First-principles data

We ran AM05 on Hf1 O6 Pb2 Zr1 in #123 (P = 6 GPa) and found that its calculated band gap E<sub>g</sub> is 2.42 eV.
Experiment gives PbSnO3 (Fd-3m) a band gap of 2.8 eV (powder, UV-vis diffuse reflectance). When cubic perovskite PbSnO<sub>3</sub> is calculated with revPBE, the calculated band gap E<sub>g</sub> is 0.30 eV.
We ran DFT-r2SCAN on W2MoReS8 in Pmm2 (+1.5% uniaxial strain along [100], other dimensions held) and found that its calculated band gap E<sub>g</sub> is 0.00 eV.
When Cu1 F4 Sb1 in #166 is calculated with TPSS, the calculated band gap E<sub>g</sub> is 0.95 eV.
Experiment gives unstrained Mo3InTe3 (P63/m) a band gap of 0 eV (a metal, no gap). When Mo3InTe3 in P63/m (+1.5% biaxial strain in the (0001) plane) is calculated with DFT-PBE, the calculated band gap E<sub>g</sub> is 0.00 eV.
When O6 Pb2 Sn1 Ti1 in #25 ((001) plane strained biaxially by +1.5%) is calculated with DFT-HSE06, the calculated band gap E<sub>g</sub> is 3.36 eV.
We ran HSE06@PBE on AgReO<sub>4</sub> scheelite and found that its calculated band gap E<sub>g</sub> is 4.29 eV.
We ran GW (G0W0@PBE) on C4 Si3 Ti1 in #156 (-4.5% [11-20] uniaxial strain) and found that its calculated band gap E<sub>g</sub> is 1.58 eV.